| Crystal | Space group | System | lab value | Functional | Result |
|---|---|---|---|---|---|
| Co2HfSi2 | I4/mmm | -1% isotropic strain within the (110) plane | - | hybrid DFT (HSE06) | calculated VBM–CBM gap 0.00 eV |
| HfTiO4 | C2/m | - | HfTiO4 (Pbcn): density = 7.21 g/cm³ | DFT (r2SCAN) | cell parameter a 10.84 angstrom; unit cell dimension b 3.926 angstrom; c-axis lattice parameter 7.699 angstrom; mass density 6.285 g cm⁻³; mean distance to the closest neighbouring atom 1.946 angstrom; angle β between the conventional lattice vectors a and c 110.5 degrees |
| ordered GaP0.5As0.5 | P3m1 | -1% isotropic strain within the (0001) plane | unstrained GaP0.5As0.5 (alloy, F-43m): band gap = 2.0 eV (300 K) | DFT-LDA | calculated VBM–CBM gap 0.85 eV |
| SnGe2Si2 | R3m | - | - | hybrid DFT (HSE06) | volume per atom 24.0 A^3/atom |